Computed values

formula	symmetry	case	expt.	theory	V/N [Å³/atom]
triclinic Al2CdZn3P2N8	P1, triclinic	-	-	HISS	10.6
TaIrCo	P63/mmc	-	-	optB88-vdW	14.2
monoclinic InCd2CuSe4	Cm, monoclinic	ε_biax = -1% in the (010) plane	-	r2SCAN+rVV10	26.0
Ca4Po3Te	Pm-3m	+1.2% biaxial strain in the (001) plane	-	r2SCAN	35.0
ZrS3	P21/m	+1.5% uniaxial strain along [010]	-	rVV10	21.6
rhombohedral CuLaO3	R-3c, rhombohedral	+1.2% uniaxial deformation along [11-20]	unstrained CuLaO3 (R-3c): volume 11.54 Å³/atom (diffraction)	WC	11.4
rhombohedral GaTi2S	R3m, rhombohedral	-	-	BEEF-vdW	16.4
Ti2Si	I4/mcm	-	-	LDA	14.8
hexagonal Ni2Nb	P6/mmm, hexagonal	-	-	LDA	12.3
monoclinic NiCoIr2	C2/m, monoclinic	+1.5% uniaxial deformation along [100]	-	HSE06	13.3
orthorhombic SO3 (sulphur trioxide)	Pnna, orthorhombic	-	SO3 (Pna21): volume 14.34 Å³/atom (diffraction)	r2SCAN	8.4
V6ZnSb	Pm-3	-	-	PBEsol	13.8
tetragonal Al5RhTi	P4/mmm, tetragonal	-	-	r2SCAN	16.0
orthorhombic SnTe (tin(II) telluride)	Cmcm, orthorhombic	-	SnTe (Fm-3m): volume 31.45 Å³/atom (diffraction)	HSE06+D3(BJ)	35.2
tetragonal GaIr2Zr	I4/mmm, tetragonal	-	-	PBEsol	15.5
rhombohedral Cu5Ge	R32, rhombohedral	-	-	HSE06	12.4
wurtzite indium(III) nitride	P63mc, hexagonal	+1.5% uniaxial deformation along [1-100]	unstrained InN (P63mc): volume 15.39 Å³/atom (diffraction)	GFN1-xTB (tight binding)	17.5
orthorhombic SiO2 (silicon dioxide)	Ibam, orthorhombic	ε_biax = -3.6% in the (010) plane	unstrained SiO2 (P3221): volume 12.57 Å³/atom (diffraction)	r2SCAN+D4	11.9
triclinic ordered Ta0.5Nb0.5W5	P-1, triclinic	-	-	HSE06	16.1
HfPt2	Fmmm	-	-	HSE06	17.2
tetragonal Cd2NiRh	P4/mmm, tetragonal	-	-	HSE06	15.6
cubic ordered Hf0.25Zr0.75N	Pm-3m, cubic	-	-	PET-OMat-S (machine-learned potential)	12.0
hexagonal InZr4SiN2	P-6m2, hexagonal	-	-	r2SCAN	16.5
rhombohedral ordered Ge0.125Si0.875	R3m, rhombohedral	-	-	mBEEF	20.2
monoclinic NbLaBa2O6	C2/m, monoclinic	+2% uniaxial deformation along [100]	unstrained NbLaBa2O6 (C2/m): volume 15.61 Å³/atom (300 K, diffraction)	LC-ωPBE	16.1
Sn5GeSi4	Imm2	-	-	HISS	26.8
tetragonal BiY2O2	I4/mmm, tetragonal	-	-	TM	19.9
rhombohedral Ga7N2P2As3	R3m, rhombohedral	ε_biax = -0.75% in the (0001) plane	-	PET-OMat-S (machine-learned potential)	19.2
cubic AlNiMoTa	F-43m, cubic	-	-	PET-OMat-S (machine-learned potential)	14.9
tetragonal Ga4BAs5	I-4m2, tetragonal	-1% uniaxial deformation along [100]	-	PBEsol	20.5
monoclinic ordered MgS0.25Te0.75	Cm, monoclinic	ε_biax = -1% in the (001) plane	-	PBEsol	30.0
hexagonal Li3Nb4	P6/mmm, hexagonal	-	-	MACE-MPA-0 (machine-learned potential)	16.1